Computed values

Compound & Space group & System & Functional & Remark & Result & experiment \\
\hline
tetragonal MoCo$_2$Ni & No. 123 & - & DFT (LDA) & - & volume 10.9 Å³/atom & - \\
hexagonal ZrPo & No. 194 & uniaxially strained by +1.5% along [1$\bar{1}$00], zero transverse strain & DFT-HSE06 & doubtful & mean Fermi velocity ⟨v$_F$⟩ 4.108 10⁵ m/s & - \\
Mn2N & P63/mmc & - & PET-OMat-S (machine-learned potential) & - & Hill shear modulus 188.8 GPa; E$_{Hill}$ 479.8 GPa; elastic stiffness c11 609.9 GPa; elastic stiffness c12 198.0 GPa; elastic stiffness c13 212.8 GPa; elastic stiffness c33 668.9 GPa & - \\
monoclinic ZnHg$_3$TeSe$_3$ & No. 8 & - & rMS-RPBEl & doubtful: it includes the strain energy of another functional's geometry & enthalpy of formation -0.24 eV/atom & - \\
Pb3ZnSeTe3 & P3m1 & - & PET-OMat-S (machine-learned potential) & - & enthalpy of formation -0.33 eV/atom & - \\
orthorhombic C$_4$H$_6$I$_2$N$_2$Zn & No. 63 & under an applied pressure of 2 GPa & r2SCAN+D3(BJ) & - & maximum distance from H to its first-shell neighbors 1.090 Å; volume change -13.37 % & - \\
LiNbO2 & P63/mmc & - & DFT-HSE06 & - & theoretical energy gap 2.47 eV & - \\
tetragonal MnFeGe$_2$ & No. 123 & biaxially strained by -2.25% in the (100) plane & DFT (LDA) & - & net spin moment 0.11 μ_B/atom & - \\
Ni2In-type CaH$_2$ & - & initial space group P63/mmc & DFT-r2SCAN & - & enthalpy of formation -0.61 eV/atom & CaH2 (Pnma): formation enthalpy = -181 kJ/mol \\
rhombohedral Sc$_4$RhCo$_2$Zn & No. 166 & - & DFT-HSE06 & - & enthalpy of formation -0.46 eV/atom & - \\
Mg3Cu2Zn & Cmmm & - & PET-OMAD-S (machine-learned potential) & without LO-TO splitting & highest Γ-point phonon frequency 283 cm^-1 & - \\
trigonal GeSi$_2$ & No. 164 & biaxially strained by +1.2% in the (0001) plane & DFT-PBEsol & - & volume 21.4 Å³/atom & - \\
M'-type GdTaO$_4$ & - & - & DFT-PBEsol & - & net spin moment 1.17 μ_B/atom & GdTaO4 (C2/c): saturation moment per atom = 1.147 μB (powder, saturating magnetisation at 2 K and 9 T) \\
orthorhombic VPtGa & No. 63 & -4.5% uniaxial deformation along [010] & MACE-MPA-0 (machine-learned potential) & - & volume 14.4 Å³/atom & - \\
trigonal Fe$_2$Al$_3$ & No. 164 & - & DFT (LDA) & not the ground state; doubtful & Hill shear modulus 58.73 GPa; E$_{Hill}$ 144.2 GPa; elastic stiffness c11 167.9 GPa; elastic stiffness c12 80.02 GPa; elastic stiffness c13 8.22 GPa; elastic stiffness c33 265.7 GPa & - \\
monoclinic Na$_2$GaI$_3$ & No. 12 & ordered, space group C2/m & DFT-r2SCAN & - & conduction-band effective mass 0.50 m_e & - \\